Simulation summary

NaO$_4$Cl (I$\bar{4}$2m) by DFT-LDA → volume per atom 12.0 Å^3/atom; vs measured: NaO4Cl (Cmcm): volume 13.58 Å³/atom (diffraction)
strontium osmium oxide (SrOs$_2$O$_6$) (P$\bar{3}$1m) by HSE06 hybrid DFT → volume per atom 13.9 Å^3/atom
SiGe$_8$C (R3m) by HSE06 hybrid DFT → volume per atom 20.4 Å^3/atom
Cs-Sr-Cd-Bi compound Cs$_2$SrCdBi$_2$ (P$\bar{4}$m2) by HSE12 → volume per atom 43.9 Å^3/atom
ordered In$_{0.6}$Al$_{0.4}$P (R3m) by GFN1-xTB (tight binding) → volume per atom 24.4 Å^3/atom
rock-salt barium oxide, +2.4% axial strain in the [001] direction by DFT (PBEsol) → volume per atom 20.9 Å^3/atom
Sr$_2$HgO$_2$Br$_2$ (C2/m) by WC → volume per atom 22.8 Å^3/atom
barium osmium bismuth oxide (Ba$_2$OsBiO$_6$) (R$\bar{3}$), at p = 6 GPa by r2SCAN meta-GGA (remark: not the ground state) → volume per atom 14.8 Å^3/atom
tungsten oxytetrachloride (WOCl$_4$) (I4), (001)-plane biaxial strain: -1% by DFT-LDA → volume per atom 20.3 Å^3/atom; vs measured: unstrained WOCl4 (I4): volume 23.94 Å³/atom (diffraction)
Sc-Mg-Y compound ScMg$_6$Y (P4/mmm) by PET-MAD-S 1.6 (machine-learned potential) → volume per atom 24.4 Å^3/atom
ordered W$_{1.5}$Mo$_{1.5}$Al (P$\bar{4}$m2) by DFT-LDA → volume per atom 14.9 Å^3/atom
In3GaAsPSb2 (Cm), -1.5% biaxial strain in the (001) plane by DFT (PBEsol) → volume per atom 28.5 Å^3/atom
InGa$_6$As$_5$Sb$_2$ (Imm2), at p = 4.5 GPa by DFT (PBEsol) → volume per atom 23.5 Å^3/atom
ordered Cd$_{0.25}$Zn$_{0.75}$Se (P$\bar{4}$m2), (110)-plane biaxial strain: -1.5% by Stillinger-Weber (force field) → volume per atom 23.6 Å^3/atom
rubidium silver bromide (RbAgBr$_2$) (P4/nmm) by r2SCAN+D3(BJ)-ATM → volume per atom 33.5 Å^3/atom
In$_3$GaAs$_3$Sb (Pm) by AM05 → volume per atom 28.6 Å^3/atom